First-principles data

| Crystal | Symmetry | Case | Theory | Remark | V/N [Å3/atom] | lab value |
|---|---|---|---|---|---|---|
| Hf2ZrSe4Te2 | P-3m1 | +1% biaxial strain parallel to (0001) | SCAN+rVV10 | - | 27.4 | - |
| ScInGa2O6 | Imm2 | - | MACE-MPA-0 (machine-learned potential) | - | 11.7 | - |
| L21 Ni2CuSn | - | - | HSEsol | - | 12.6 | volume = 13.05 Å³/atom (diffraction) |
| UNi2In | Fm-3m | - | LDA | - | 15.8 | - |
| In2HfBr2I4 | C2/m | - | PBEsol | - | 35.5 | - |
| PbZn3SeTe3 | Amm2 | - | r2SCAN | - | 30.6 | - |
| Cd2Sn3S3Se2 | R-3m | - | MACE-MPA-0 (machine-learned potential) | - | 24.5 | - |
| Sr3Sc2Cu2O5Se2 | I4/mmm | - | SevenNet-l3i5 (machine-learned potential) | - | 16.4 | - |
| ordered In0.5Al0.5P0.25As0.75 | Cmmm | P = 4 GPa | PET-OMat-S (machine-learned potential) | - | 19.7 | - |
| ordered SnSe0.25S0.75 | Cm | Cm configuration, 40% heteroatomic pairs | r²SCAN+rVV10 | - | 24.9 | - |
| UCo2Ge2 | I4/mmm | +1.6% biaxial strain in the (001) plane | PBEsol | - | 15.3 | unstrained UCo2Ge2 (I4/mmm): volume = 15.81 Å³/atom (diffraction) |
| LuNi5 | P6/mmm | - | r2SCAN | - | 13.0 | volume = 13.39 Å³/atom (diffraction) |
| ordered Mg0.5Zn0.25Hg0.25S0.25Se0.75 | Pm | P = 4 GPa | PET-OMAD-S+D3(BJ) (machine-learned potential) | - | 22.6 | - |
| Sr2NiAuAl4 | Amm2 | - | MACE-MPA-0 (machine-learned potential) | - | 22.0 | - |
| In2GaS | Cmcm | -3% biaxial strain in the (010) plane | PET-OMAD-S (machine-learned potential) | - | 21.3 | - |
| Pb2FeBiO6 | Fm-3m | - | AM05 | doubtful | 13.5 | - |
| Ti2Co3NiSiGe3 | P1 | uniaxial [100] strain of +2% | MACE-MPA-0 (machine-learned potential) | - | 14.0 | - |
| PbMg2SeTe2 | P3m1 | - | r2SCAN | - | 34.7 | - |
| alpha-SrSiO3 | C2/c | - | PBEsol | - | 14.8 | volume = 14.92 Å³/atom (293 K, diffraction) |
| HfMoN2 | P4/mmm | - | MACE-MPA-0 (machine-learned potential) | - | 11.1 | - |
| ordered WS0.5Te0.75Se0.75 | Pm | - | r²SCAN+rVV10 | - | 21.8 | - |
| Sc3Ga2Al3P8 | Cmm2 | -1.6% biaxial strain in the (001) plane | PBEsol | - | 21.9 | - |
| In7N3P3As | Imm2 | - | PBEsol | - | 21.0 | - |
| YZnSn2 | P4/nmm | - | PET-MAD-S 1.6 (machine-learned potential) | - | 23.3 | - |
| HfZr2PtSe8 | P1 | - | r²SCAN+D3(BJ) | - | 24.3 | - |
| Ta5Al | C2/m | P = 9 GPa | HSE06 | - | 17.1 | - |
| H-type La2Si2O7 | P-1 | uniaxial [010] strain of -0.75% | PET-MAD-S 1.6 (machine-learned potential) | - | 13.1 | unstrained La2Si2O7 (P-1): volume = 13.17 Å³/atom (diffraction) |
| ScBiO4 | Cmmm | - | HSE06 | - | 12.8 | - |
| NiCu3Al4 | Cmmm | - | MACE-MPA-0 (machine-learned potential) | doubtful: it relaxed to a cell whose proportions differ from the given one's by over 8% | 12.9 | - |
| ZnPbHg6Te8 | Pm | - | PBEsol | - | 34.9 | - |
| monoclinic Cu2SiS3 | Cc | -1.5% biaxial strain in the (001) plane | PBEsol | - | 16.7 | - |
| Sc4Pd3Au | Pm | - | MACE-MPA-0 (machine-learned potential) | - | 19.5 | - |